Q: What does rVV10 give for monoclinic W₂Mo₂Te₅SSe₂ (Cm) ((100)-plane biaxial strain: -1.2%)?
A: The volume is 23.9 Å³ per atom.

Task: estimate the revPBE result for CrGeO4 (Cmmm).
Answer: magnetic moment 0.33 μB per atom

Task: estimate the r2SCAN meta-GGA result for orthorhombic Sr₂HfTiO₆ (Pmm2) ((010)-plane biaxial strain: -1.5%) (remark: doubtful).
Answer: electron effective mass 0.95 electron masses

Q: What does MACE-MPA-0 (machine-learned potential) give for orthorhombic rhenium tetraboride (Immm)?
A: The formation energy is -0.08 eV per atom.

Task: estimate the DFT (PBEsol) result for Ga2Al2SnO8 (C2/m) (+2% biaxial strain in the (100) plane).
Answer: energy relative to the unstrained cell 8.666 meV/atom and mean in-plane stress, positive in tension 6.121 GPa

Q: What does DFT (PBEsol) give for monoclinic MgHgSe₁₀ (C2/m)?
A: The mean distance from the Se site to its first shell of neighbours is 2.680 Å.

Q: What does PET-OMAD-S+D3(BJ) (machine-learned potential) give for Sb2Se2Te (R-3m) (+3% biaxial strain in the (0001) plane)?
A: The volume is 26.7 Å³ per atom.
In experiments on unstrained Sb2Se2Te (R3m), the volume is 28.79 Å³/atom (diffraction).

Q: What does DFT (PBEsol) give for PbSn (R-3m) (-1.5% biaxial strain in the (10-10) plane) (remark: doubtful)?
A: The energy relative to the unstrained cell is -1.407 meV/atom.

Q: What does DFT (PBE) give for trigonal BaAlSiH (P3m1) ((0001)-plane biaxial strain: +1%, cell clamped out of plane) (remark: without LO-TO splitting)?
A: The highest zone-center phonon is 1240 cm⁻¹.

Task: estimate the r2SCAN meta-GGA result for TaNbO4 (Pmmm) (at 6 GPa).
Answer: longest distance from O to its first shell of neighbours 2.083 Å and change in volume -2.142 %

Task: estimate the DFT (PBE) result for CaBe2Ge2-type LaNi₂As₂.
Answer: magnetic moment 0.00 μB per atom

Q: What does DFT (PBE) give for monoclinic Pt₄Ni₄Pd₃Si₅ (Pm) ([010], [001] shear strain component = +1.5%)?
A: The density of states within about 0.4 eV of the Fermi level is 0.495 states/eV per atom.